1. 3C-SiC (#216): PBE+D3 longitudinal wave velocity vl 12.1 km s⁻¹, transverse sound velocity 7.67 km s⁻¹, Debye temperature θD 1144 K; vs experimental value: longitudinal speed of sound 11.2 km/s (cubic), Debye temperature 1200 K (3C, quoted as acoustic-phonon Debye temperature, approximate); SiC (phase not stated): transverse speed of sound 7.27 km/s
2. Nb3KO8 (#63): LDA (remark: the highest of several in any direction) Γ-point LO phonon wavenumber 1000 cm⁻¹
3. β-Ga2O3 (#12): B3LYP calculated direct gap Eg^dir 4.24 eV; vs experimental value: smallest direct gap 4.9 eV (β, ARPES)
4. TaCaO2N (#26): revPBE+D3 lattice parameter a 7.792 Å, unit-cell edge length b 5.551 Å, lattice parameter c 5.662 Å
5. chalcopyrite CdGeAs2 (#122): r²SCAN atomic volume 25.3 Å3/atom
6. hcp Co (#194): r2SCAN0 lattice parameter a 2.673 Å, lattice parameter c 4.147 Å; vs experimental value: a = 2.507 Å (hcp, bulk)
7. ZnBr2 (#142): LDA atomic volume 26.6 Å3/atom; vs experimental value: volume 29.42 Å³/atom (diffraction)
8. TiOCl (#59): revTPSS (remark: it relaxed far from the starting structure) lattice parameter a 3.243 Å, unit-cell edge length b 4.003 Å, lattice parameter c 9.347 Å; vs experimental value: a = 3.354 Å (295 K, powder X-ray Rietveld refinement, on the paper's own axes)
9. Fe4O5 (Cmcm): optB88-vdW ΔEf -1.33 eV/atom
10. rutile (TiO2): r²SCAN E_coh 6.76 eV/atom; vs experimental value: cohesive energy 6.6 eV per atom (rutile)
11. 3R-GaCuO2: PBE+D3 calculated electronic band gap 0.86 eV; vs experimental value: band gap 2.55 eV (powder, optical absorption)
12. tetragonal AuCsCl3 perovskite, at the r2SCAN+rVV10 geometry: r2SCAN0 calculated electronic band gap 1.62 eV
13. GaDy4SbS9 (#41): HSE06, corrected for spin-orbit coupling (remark: 4f levels left out) calculated direct gap Eg^dir 3.11 eV; vs experimental value: band gap 2.58 eV (orthorhombic)
14. rock-salt ZrN (#225): r²SCAN elastic modulus C33 555 GPa, elastic modulus C44 125 GPa, elastic modulus C66 125 GPa; vs experimental value: C44 138 GPa (rock salt)
15. Mo4Y2O15 (#14): HSEsol calculated direct gap Eg^dir 5.01 eV
16. RuSe2 (#205): LAK atomic volume 18.7 Å3/atom; vs experimental value: volume 17.41 Å³/atom (diffraction)
17. NbSe3 (#11): HSE06+D3 B0 60 GPa
18. CsCl-type TlI (Pm-3m): optB86b-vdW atomic volume 36.9 Å3/atom; vs experimental value: volume 36.99 Å³/atom (diffraction)
19. naquite (FeSi): r2SCAN-L ΔEf -0.31 eV/atom; vs experimental value: formation enthalpy -80.4 kJ/mol, or -0.417 eV/atom (cubic)
20. Sn2ZnK2Se6 (#130): r2SCAN+rVV10 E_coh 3.28 eV/atom
21. Cs2ZnSn3Se8 (P212121): vdW-DF2 atomic volume 36.8 Å3/atom; vs experimental value: volume 32.44 Å³/atom (293 K, diffraction)
22. L12 Pt3Cr (#221): LAK ΔEf -0.29 eV/atom
23. pyrite-type PtAs2: r2SCAN+D4 elastic modulus C33 341 GPa, elastic modulus C44 82.3 GPa, elastic modulus C66 82.3 GPa
24. beta-BeI2: optB88-vdW atomic volume 33.2 Å3/atom; vs experimental value: volume 33.01 Å³/atom (diffraction)